DFT results

GdC6 (P6/mmm) / r2SCAN / magnetization M 0.00 Bohr magnetons per atom
CoSrN (Cmcm) / r2SCAN / magnetization M 0.00 Bohr magnetons per atom
KB2O3F (P321) / r2SCAN / magnetization M 0.00 Bohr magnetons per atom
La2Rh3IrSi4 (Ibam) / r2SCAN / magnetization M 0.00 Bohr magnetons per atom
ZrBeC (P-6m2) / r2SCAN / magnetization M 0.00 Bohr magnetons per atom
BiPbO2Br (Cmcm) / PBE / magnetization M 0.00 Bohr magnetons per atom
Li3CoNbO5 (P1) / r²SCAN+U / magnetization M 0.00 Bohr magnetons per atom
EuAsO4 (I4_1/a) / r²SCAN+rVV10 (remark: the magnetic order is undecided) / magnetization M 0.00 Bohr magnetons per atom
orthorhombic Sb2Se3 (Pnma) / r²SCAN+D4 / magnetization M 0.00 Bohr magnetons per atom
ZrCuCsSe3 (Cmcm) / PBE / magnetization M 0.00 Bohr magnetons per atom
CuTe2Cl (P2_1/c) / r²SCAN+rVV10 / magnetization M 0.00 Bohr magnetons per atom
AlRu2Np (Fm-3m) / r2SCAN / magnetization M 0.70 Bohr magnetons per atom
Pt2CoNiO6 (R3) / r²SCAN+U / magnetization M 0.00 Bohr magnetons per atom
Eu2SiS4 (P2_1) / r2SCAN / magnetization M 2.00 Bohr magnetons per atom
FeCuF6 (P2_1/c) / r2SCAN / magnetization M 0.00 Bohr magnetons per atom
PtMnSi (Pnma) / r2SCAN / magnetization M 1.17 Bohr magnetons per atom; vs experimental value: saturation moment per atom 0.9667 μB (powder, in a saturating field, 1.8 K, SQUID magnetometry)